- La4Se3S3 [Pmc21]: HISS calculated band gap 1.83 eV
- Ga₇N₂P₂As₃ [No. 160], biaxial ε∥ = +0.75%, (0001) plane: HSE06 hybrid DFT calculated band gap 0.00 eV
- TiTe₂ [No. 43]: r2SCAN meta-GGA calculated band gap 0.00 eV [measured: TiTe2 (P-3m1): band gap = 0 eV (metallic, no gap)]
- Be₂SrPAs [No. 107]: TM calculated band gap 0.55 eV
- GaCo₂Ge [No. 225], biaxial ε∥ = +4.5%, (001) plane: GGA-PBEsol calculated band gap 0.00 eV
- Zn2SbTe [P-6m2]: HSE06 hybrid DFT calculated band gap 0.00 eV
- ordered CdSe₀.₅Te₀.₅ [No. 122]: RS-DDH calculated band gap 1.41 eV
- TaKO₃ [No. 221]: HSE06 hybrid DFT calculated band gap 3.50 eV [measured: band gap = 3.6 eV (powder, diffuse reflectance absorption spectroscopy)]
- Nb₂SrO₆ [No. 12]: HSE06 hybrid DFT calculated band gap 5.21 eV [measured: Nb2SrO6 (P21/c): band gap = 4.18 eV (powder, UV-vis diffuse reflectance absorption edge)]
- In3Ga2AlP6 [P3m1]: r2SCAN meta-GGA calculated band gap 0.98 eV
- Ga₄B₂As₃Sb₃ [No. 156], biaxial ε∥ = +1%, (0001) plane: GGA-PBEsol calculated band gap 0.00 eV
- Mg₆Se₄TeS [No. 8]: GGA-PBEsol calculated band gap 1.79 eV